Simulation summary

Crystal, Space group, Case, Functional, Remark, Result, lab value
cubic CaF2, -, uniaxially strained by -0.75% along [110], PET-OMat-S (machine-learned potential), -, Tr(κ_L)/3 at 300 K 7.326 W/(m·K); orientation-averaged phonon thermal conductivity at 300 K for isotopically pure material 7.353 W/(m·K), unstrained CaF2 (Fm-3m): thermal conductivity 9.5 W/(m K) (298 K)
ZnMgSe2, No. 160, (0001) in-plane biaxial strain of -3%, DFT-r2SCAN, -, Tr(κ_L)/3 at 300 K 14.54 W/(m·K); lattice thermal conductivity perpendicular to the c axis at 300 K 15.27 W/(m·K); lattice contribution to the c-axis thermal conductivity at 300 K 13.10 W/(m·K); orientation-averaged phonon thermal conductivity at 300 K for isotopically pure material 15.45 W/(m·K), -
ZnMg3O4, No. 221, (001) in-plane biaxial strain of +2%, DFT-r2SCAN, -, Tr(κ_L)/3 at 300 K 18.30 W/(m·K); lattice thermal conductivity perpendicular to the c axis at 300 K 17.41 W/(m·K); lattice contribution to the c-axis thermal conductivity at 300 K 20.08 W/(m·K); orientation-averaged phonon thermal conductivity at 300 K for isotopically pure material 18.82 W/(m·K), -
Ge4Sn, No. 12, -, PET-OMat-S (machine-learned potential), -, Tr(κ_L)/3 at 300 K 18.10 W/(m·K); orientation-averaged phonon thermal conductivity at 300 K for isotopically pure material 19.32 W/(m·K), -
Al2In3P4N, No. 44, -, DFT-r2SCAN, doubtful, Tr(κ_L)/3 at 300 K 15.83 W/(m·K); orientation-averaged phonon thermal conductivity at 300 K for isotopically pure material 15.86 W/(m·K), -
Zn2CdMgO4, No. 38, -, DFT-r2SCAN, doubtful: two programs disagree under PBEsol, Tr(κ_L)/3 at 300 K 8.901 W/(m·K); orientation-averaged phonon thermal conductivity at 300 K for isotopically pure material 9.206 W/(m·K), -
Ta2AlScO8, No. 10, -, DFT-r2SCAN, doubtful: two programs disagree under PBEsol, Tr(κ_L)/3 at 300 K 11.69 W/(m·K); orientation-averaged phonon thermal conductivity at 300 K for isotopically pure material 11.69 W/(m·K), -
wurtzite HgSe, P63mc, -, DFT-PBEsol, doubtful: two programs disagree under PBEsol, Tr(κ_L)/3 at 300 K 1.070 W/(m·K); lattice thermal conductivity perpendicular to the c axis at 300 K 0.993 W/(m·K); orientation-averaged phonon thermal conductivity at 300 K for isotopically pure material 1.072 W/(m·K), "HgSe (F-43m): thermal conductivity 1 W/(m K) (300 K), thermal conductivity 1 W/(m K) (300 K, lattice part)"
Cu2O, No. 224, (111) in-plane biaxial strain of -1.5%, PET-MAD-S 1.6 (machine-learned potential), -, Tr(κ_L)/3 at 300 K 4.232 W/(m·K); lattice thermal conductivity perpendicular to the c axis at 300 K 3.865 W/(m·K); lattice contribution to the c-axis thermal conductivity at 300 K 4.967 W/(m·K); orientation-averaged phonon thermal conductivity at 300 K for isotopically pure material 4.293 W/(m·K), "unstrained Cu2O (Pn-3m): thermal conductivity 5 W/(m K) (300 K), thermal conductivity 0.0558 W/(cm K) (299.6 K, 99.96% pure, large single crystal)"
CuAu-ordered InCuSe2, -, (001) in-plane biaxial strain of -3%, PET-OMAD-S+D3(BJ) (machine-learned potential), -, Tr(κ_L)/3 at 300 K 4.178 W/(m·K); lattice thermal conductivity perpendicular to the c axis at 300 K 4.322 W/(m·K); lattice contribution to the c-axis thermal conductivity at 300 K 3.891 W/(m·K); orientation-averaged phonon thermal conductivity at 300 K for isotopically pure material 4.215 W/(m·K), "unstrained InCuSe2 (I-42d): thermal conductivity 3.7 W/(m K) (298 K); unstrained InCuSe2 (chalcopyrite, I-42d): thermal conductivity 3.7 W/(m K) (300 K), thermal conductivity 0.086 W/(cm K), or 8.6 W/(m K)"
Mo2PbCaO8, No. 82, -, PET-MAD-S 1.6 (machine-learned potential), -, Tr(κ_L)/3 at 300 K 1.711 W/(m·K); lattice thermal conductivity perpendicular to the c axis at 300 K 1.802 W/(m·K); lattice contribution to the c-axis thermal conductivity at 300 K 1.527 W/(m·K); orientation-averaged phonon thermal conductivity at 300 K for isotopically pure material 1.717 W/(m·K), -
ScInN2, R-3m, at 15 GPa, PET-OMAD-S (machine-learned potential), -, Tr(κ_L)/3 at 300 K 21.68 W/(m·K); lattice thermal conductivity perpendicular to the c axis at 300 K 23.75 W/(m·K); lattice contribution to the c-axis thermal conductivity at 300 K 17.55 W/(m·K); orientation-averaged phonon thermal conductivity at 300 K for isotopically pure material 21.72 W/(m·K), -
2H-AlAuO2, No. 194, -, PET-OMat-S (machine-learned potential), -, Tr(κ_L)/3 at 300 K 33.43 W/(m·K); lattice thermal conductivity perpendicular to the c axis at 300 K 34.54 W/(m·K); lattice contribution to the c-axis thermal conductivity at 300 K 31.21 W/(m·K); orientation-averaged phonon thermal conductivity at 300 K for isotopically pure material 33.45 W/(m·K), -
chalcopyrite InCuS2, No. 122, at 4.5 GPa, PET-MAD-S 1.6 (machine-learned potential), -, Tr(κ_L)/3 at 300 K 4.789 W/(m·K); lattice thermal conductivity perpendicular to the c axis at 300 K 4.557 W/(m·K); lattice contribution to the c-axis thermal conductivity at 300 K 5.251 W/(m·K); orientation-averaged phonon thermal conductivity at 300 K for isotopically pure material 4.809 W/(m·K), "InCuS2 (chalcopyrite, I-42d) at ambient pressure: thermal conductivity 0.037 W/(cm K)"
Cd3Te2Se, No. 36, -, PET-MAD-S 1.6 (machine-learned potential), -, Tr(κ_L)/3 at 300 K 3.169 W/(m·K); orientation-averaged phonon thermal conductivity at 300 K for isotopically pure material 3.195 W/(m·K), -
AlAs, -, (110) in-plane biaxial strain of +0.75%, PET-OMat-S (machine-learned potential), -, Tr(κ_L)/3 at 300 K 74.21 W/(m·K); orientation-averaged phonon thermal conductivity at 300 K for isotopically pure material 74.21 W/(m·K), "unstrained AlAs (F-43m): thermal conductivity 0.9 W/(cm K) (300 K, lattice part)"
Be2Na2PAs, No. 187, -, DFT-r2SCAN, -, Tr(κ_L)/3 at 300 K 10.02 W/(m·K); lattice thermal conductivity perpendicular to the c axis at 300 K 14.01 W/(m·K); lattice contribution to the c-axis thermal conductivity at 300 K 2.033 W/(m·K); orientation-averaged phonon thermal conductivity at 300 K for isotopically pure material 10.02 W/(m·K), -
NaCl-type MgSe, -, at 4.5 GPa, DFT-PBEsol, -, Tr(κ_L)/3 at 300 K 17.81 W/(m·K); orientation-averaged phonon thermal conductivity at 300 K for isotopically pure material 18.68 W/(m·K), -
NaSbS2, No. 15, -, DFT-r2SCAN, -, Tr(κ_L)/3 at 300 K 1.479 W/(m·K); orientation-averaged phonon thermal conductivity at 300 K for isotopically pure material 1.485 W/(m·K), -
hafnon (HfSiO4), -, (001) in-plane biaxial strain of -3%, PET-OMat-S+D3(BJ) (machine-learned potential), -, Tr(κ_L)/3 at 300 K 17.92 W/(m·K); lattice thermal conductivity perpendicular to the c axis at 300 K 17.95 W/(m·K); lattice contribution to the c-axis thermal conductivity at 300 K 17.86 W/(m·K); orientation-averaged phonon thermal conductivity at 300 K for isotopically pure material 18.06 W/(m·K), "unstrained HfSiO4 (I41/amd): thermal conductivity 11 W/(m K) (polycrystal, 295 K), thermal conductivity 13.3 W/(m K) (polycrystal, 97.6% dense, 303 K, laser flash and hot disk)"
Al3PSb2, I-4m2, -, PET-OMAD-S+D3(BJ) (machine-learned potential), -, Tr(κ_L)/3 at 300 K 21.15 W/(m·K); lattice thermal conductivity perpendicular to the c axis at 300 K 23.73 W/(m·K); orientation-averaged phonon thermal conductivity at 300 K for isotopically pure material 21.40 W/(m·K), -
delafossite CuScO2, No. 166, uniaxially strained by -1.2% along [0001], PET-MAD-S 1.6 (machine-learned potential), -, Tr(κ_L)/3 at 300 K 23.89 W/(m·K); lattice thermal conductivity perpendicular to the c axis at 300 K 18.51 W/(m·K); lattice contribution to the c-axis thermal conductivity at 300 K 34.66 W/(m·K); orientation-averaged phonon thermal conductivity at 300 K for isotopically pure material 24.43 W/(m·K), -
CdK4As2, No. 166, -, PET-OMat-S (machine-learned potential), -, Tr(κ_L)/3 at 300 K 0.728 W/(m·K); lattice thermal conductivity perpendicular to the c axis at 300 K 0.780 W/(m·K); lattice contribution to the c-axis thermal conductivity at 300 K 0.624 W/(m·K); orientation-averaged phonon thermal conductivity at 300 K for isotopically pure material 0.729 W/(m·K), -
ZnTe, -, -, DFT-r2SCAN, -, Tr(κ_L)/3 at 300 K 20.41 W/(m·K); orientation-averaged phonon thermal conductivity at 300 K for isotopically pure material 21.39 W/(m·K), thermal conductivity 18 W/(m K) (300 K)
2H-GaAgO2, -, -, DFT-r2SCAN, -, Tr(κ_L)/3 at 300 K 23.22 W/(m·K); lattice thermal conductivity perpendicular to the c axis at 300 K 21.20 W/(m·K); lattice contribution to the c-axis thermal conductivity at 300 K 27.26 W/(m·K); orientation-averaged phonon thermal conductivity at 300 K for isotopically pure material 23.55 W/(m·K), -
InN, No. 216, -, DFT-PBEsol, -, Tr(κ_L)/3 at 300 K 114.9 W/(m·K); orientation-averaged phonon thermal conductivity at 300 K for isotopically pure material 116.3 W/(m·K), InN (P63mc): thermal conductivity 120 W/(m K) (295 K)
LuCsSe2, No. 164, -, PET-OMat-S (machine-learned potential), -, Tr(κ_L)/3 at 300 K 1.964 W/(m·K); lattice thermal conductivity perpendicular to the c axis at 300 K 2.346 W/(m·K); lattice contribution to the c-axis thermal conductivity at 300 K 1.201 W/(m·K); orientation-averaged phonon thermal conductivity at 300 K for isotopically pure material 1.976 W/(m·K), -
CdMg5Se6, No. 157, -, DFT-r2SCAN, -, Tr(κ_L)/3 at 300 K 8.499 W/(m·K); lattice thermal conductivity perpendicular to the c axis at 300 K 7.904 W/(m·K); lattice contribution to the c-axis thermal conductivity at 300 K 9.688 W/(m·K); orientation-averaged phonon thermal conductivity at 300 K for isotopically pure material 8.915 W/(m·K), -
Mg3CdTe4, P-43m, at 1 GPa, PET-OMat-S (machine-learned potential), -, Tr(κ_L)/3 at 300 K 5.511 W/(m·K); orientation-averaged phonon thermal conductivity at 300 K for isotopically pure material 5.629 W/(m·K), -
Ga2S3, No. 109, -, PET-OMat-S (machine-learned potential), -, Tr(κ_L)/3 at 300 K 4.522 W/(m·K); lattice thermal conductivity perpendicular to the c axis at 300 K 4.534 W/(m·K); lattice contribution to the c-axis thermal conductivity at 300 K 4.497 W/(m·K); orientation-averaged phonon thermal conductivity at 300 K for isotopically pure material 4.557 W/(m·K), -
GaIn2Cu3O6, No. 12, -, DFT-r2SCAN, doubtful, Tr(κ_L)/3 at 300 K 19.68 W/(m·K); orientation-averaged phonon thermal conductivity at 300 K for isotopically pure material 19.92 W/(m·K), -
tetragonal ZrO2, -, -, PET-OMAD-S+D3(BJ) (machine-learned potential), -, Tr(κ_L)/3 at 300 K 7.030 W/(m·K); lattice thermal conductivity perpendicular to the c axis at 300 K 7.589 W/(m·K); lattice contribution to the c-axis thermal conductivity at 300 K 5.912 W/(m·K); orientation-averaged phonon thermal conductivity at 300 K for isotopically pure material 7.066 W/(m·K), "thermal conductivity 2.3 W/(m K) (TZP ceramic), thermal conductivity 2.5 W/(m K) (tetragonal, ceramic, 293 K, Y2O3-stabilised (Y-TZP))"